DFT results

Task: estimate the evGW@r²SCAN result for CClN (space group Pmmn, #59) (using the CBrN cell parameters).
Answer: theoretical band gap 11.0 eV

Q: What does SG4 give for magnesium cadmium mercury selenide (MgCdHg2Se4) (space group I-42m, #121) (remark: doubtful: the gap is so narrow that the bands may be inverted)?
A: The hole mass (harmonic mean over directions) is 0.073 m_e.

Task: estimate the HSE06+D3 result for titanium chloride (TiCl2) (space group Fmm2, #42) (under biaxial strain of -0.5% in the (010) plane).
Answer: longest distance from Ti to its first shell of neighbours 2.431 Å and strain normal to the (010) plane 0.092 %

Q: What does PBEsol give for indium gallium aluminum arsenide (In2Ga3Al3As8) (space group P3m1, #156) (P3m1-type order, 30% pairs of dissimilar atoms)?
A: The formation energy is -0.3 eV/atom.

Q: What does r2SCAN give for Rb2KI3Br6 (space group C2/m, #12)?
A: The volume is 38 Å³/atom.

Q: What does rMS-RPBEl give for tungsten rhenium telluride (WReTe4) (space group Cmm2, #35) (remark: doubtful: it includes the strain energy of another functional's geometry)?
A: The formation energy is 0.0 eV/atom.

Task: estimate the r2SCAN result for rubidium lithium molybdenum oxide (RbLiMoO4) (space group P31c, #159) (under biaxial strain of +1% in the (0001) plane) (remark: doubtful).
Answer: mean electron effective mass 4.43 m_e

Task: estimate the r2SCAN result for CaH2 (space group Fm-3m) (started as Pa-3).
Answer: density 1.755 g/cm³, mean distance to the nearest neighbour 2.347 Å, lattice constant a 5.421 Å and shortest distance from Ca to another atom 2.347 Å
In experiments on CaH2 (orthorhombic, Pnma), the density is 1.9 g/cm³ (calculated from unit cell).

Task: estimate the HSE06 result for tantalum vanadium platinum antimonide (Ta5VPtSb) (space group Pmm2, #25).
Answer: volume 17 Å³/atom

Q: What does PBEsol give for zircon-type LuVO4 (+3% biaxial strain in (001), no Poisson relaxation)?
A: The theoretical band gap is 2.9 eV.
When unstrained LuVO4 (I41/amd) is measured, the band gap is 3.76 eV (optical absorption).

Task: estimate the HSE06 result for the Ir-Co-Ni-Al compound IrCo2NiAl4 (space group R-3m, #166).
Answer: net magnetic moment 0.3 μB/atom

Q: What does r2SCAN give for the Ni-Au-Sn-Pb compound Ni6Au2SnPb11 (space group Pm, #6)?
A: The lattice constant a is 7.744 Å, the lattice constant b is 4.444 Å, the lattice constant c is 13.22 Å, the density is 11.69 g/cm³, the mean distance to the nearest neighbour is 2.735 Å and the β of the conventional cell is 101.1 °.

Task: estimate the PBEsol result for the In-Bi compound InBi (space group P4/nmm, #129) (+4.5% biaxial strain in (100), no Poisson relaxation).
Answer: mean distance to the nearest neighbour 3.131 Å, shortest distance from In to its first shell of neighbours 3.131 Å and longest distance from In to its first shell of neighbours 4.144 Å

Q: What does HSE06 give for Zn5SeTe4 (space group Cm) (+2% uniaxial strain along [001])?
A: The theoretical band gap is 2.0 eV.

Q: What does PBEsol give for CuZnGa2 (space group Cmcm)?
A: The formation energy is 0.0 eV/atom.

Q: What does r2SCAN give for lead tin mercury selenide (Pb2SnHg2Se5) (space group R3m, #160)?
A: The volume is 27 Å³/atom.